Compound; Space group; System; Method; Remark; Result; measured
orthorhombic CoAsS; Pmn2₁; (010) slab, 18.1 Å slab; r²SCAN; -; surface energy σ 1.87 J/m²; -
Sc4Ir2PdZn; R-3m; -; r²SCAN+SOC; -; density of states N(E) averaged over approximately EF ± 0.4 eV 0.501 states/eV per atom; -
rhombohedral Mg₂InSbO₆; R3; Bi on the Sb site, with 25% bismuth; PBEsol+D3(BJ); -; "calculated largest gap near EF 2.032 eV; calculated energy gap between occupied and unoccupied states 2.032 eV"; -
tetragonal Ti₃TaMn₂; P4/mmm; (110) slab, 8.4 Å slab; r²SCAN; -; calculated VBM–CBM gap 0.00 eV; -
orthorhombic SnSeTe; Pnma; (010) slab, 8.0 Å slab; GGA-PBEsol; -; ionization potential 4.94 eV; -
orthorhombic AuF₂; Cmce; Cu on the Au site, 1 in every 8 substituted; r²SCAN+D3(BJ); -; "length of lattice vector a 5.775 Å; lattice parameter b 6.066 Å; c-axis length 5.026 Å; ⟨dNN⟩ (dopant site, 4-fold coordination) 1.910 Å; relative change in volume per atom -3.425 %"; -
Nb₃Mo₂Ru; -; (010) slab, film thickness ~14 Å, {110}-oriented with respect to the parent cubic axes; DFT-LDA; -; work function 4.63 eV; -
orthorhombic HfSc₁₇Ge₆N₆; Amm2; -; r²SCAN; -; "length of lattice vector a 8.667 Å; lattice parameter b 10.11 Å; c-axis length 11.43 Å"; -
monoclinic ordered Hf₀.₅Ti₀.₅SSe; Pm; atomically thin sheet, 2-layer slab; r²SCAN+rVV10; -; E_vac − E_CBM 5.53 eV; -
monoclinic Rh₂CoSe₆; C2/m; (110) slab, 3.6 Å slab; GGA-PBEsol; -; magnetization M 0.10 Bohr magnetons per atom; -
monoclinic Ca₂RhF₈; C2/m; (001) slab, 12.7 Å slab; HSE; -; maximum local spin moment 0.665 Bohr magnetons; -
Pt3Se4Te2; Cm; -; DFT-LDA; -; density of states N(E) averaged over approximately EF ± 0.2 eV 0.338 states/eV per atom; -
tetragonal BaIrSnGe; P4/nmm; (100) slab, 8.4 Å slab; r²SCAN+D3(BJ); -; work function 2.86 eV; -
orthorhombic InGa₂BP₄; Amm2; -; SevenNet-l3i5 (machine-learned potential); -; ΘD (elastic) 315.1 K; -
orthorhombic Mn₆Rh₅Pd; Cmmm; (010) slab, 12.7 Å slab; HSE; doubtful: it includes the strain energy of another functional's geometry; surface energy σ 1.78 J/m²; -
tetragonal PbAl₂S₄; P4/nbm; -; HSE; -; ΔEf -1.05 eV/atom; -
cubic VCr₂Mn; F-43m; (110) slab, 6.0 Å slab; SevenNet-l3i5 (machine-learned potential); -; surface energy σ 3.28 J/m²; -
Al2S2Se; C2/m; sheet, 1 layer; HSE06+D3; -; calculated VBM–CBM gap 3.42 eV; -
monoclinic Al₈P₅Bi₃; Pm; -; GGA-PBEsol; -; ΘD (elastic) 317.2 K; -
orthorhombic K₂PdSe₂; Immm; neutral vacant Se site, 35-atom cell, chemical potentials of the pure elements; AM05; doubtful: it includes the strain energy of another functional's geometry; ΔEf 2.41 eV; -
tetragonal SnS; I4/m; (100) slab, 5.5 Å slab; r²SCAN; -; E_vac − E_CBM 3.71 eV; SnS (orthorhombic (GeS-type, Pnma)): electron affinity 3.78 eV ((100) face, photoemission plus optical absorption)
hexagonal SrCuSb; P6₃/mmc; Lu on the Sr site, with 25% lutetium; LAK; -; density of states N(E) averaged over approximately EF ± 0.4 eV 0.327 states/eV per atom; -
orthorhombic PtRh₄Ni₃; Pmm2; -; PBEsol+DMFT; -; "highest long-lived on-site d-electron moment in the paramagnetic (PM) phase 0.296 Bohr magnetons; largest equal-time local magnetic moment of any d shell 1.305 Bohr magnetons; quasiparticle mass renormalization 1.560"; -
tetragonal Ti₄VN₄; I4/m; -; HSE; -; density of states N(E) averaged over approximately EF ± 0.4 eV 0.306 states/eV per atom; -
cubic Zr₂MoCu; Fm-3m; neutral H interstitial, 32-atom cell, chemical potentials of the pure elements; HSE; doubtful: it includes the strain energy of another functional's geometry; ΔEf -0.41 eV; -
trigonal CaGeSeO₆; P312; (11-20) slab, 7.3 Å slab; HSE; -; surface energy σ 1.04 J/m²; -
Pb3S2Se; P21/m; -; GGA-PBEsol; -; "G_VRH 31.83 GPa; E_Hill 80.64 GPa; Poisson's ratio (Voigt–Reuss–Hill average) 0.267; longitudinal sound velocity vl (polycrystalline) 3.546 km/s; polycrystalline shear wave velocity 2.000 km/s"; -
Cu4Zn2Sn2Se3STe4; Cm; -; PET-MAD-S 1.6 (machine-learned potential); -; cell volume per atom 25.4 A^3/atom; -
Ni3ZnC; Pm-3m; Ge substituting for C, 1 in 8; MACE-MPA-0 (machine-learned potential); -; substitution energy E_sub 1.51 eV; -
monoclinic Cs₂CuAgCrTe₄; Cm; -; AM05; -; "density of states N(E) averaged over approximately EF ± 0.4 eV 0.458 states/eV per atom; spin polarization near EF 20.23 %; maximum local spin moment 3.198 Bohr magnetons"; -
tetragonal ordered Mg₀.₂₅Cd₀.₅Hg₀.₂₅S; I-42m; As on the S site, 1 in every 16 substituted; GGA-PBEsol; doubtful; "total magnetization of the cell 0.333 Bohr magnetons; maximum local spin moment 0.097 Bohr magnetons"; -
triclinic W₂TlInO₂Br₈; P-1; -; BEEF-vdW; -; density of states N(E) averaged over approximately EF ± 0.4 eV 0.562 states/eV per atom; -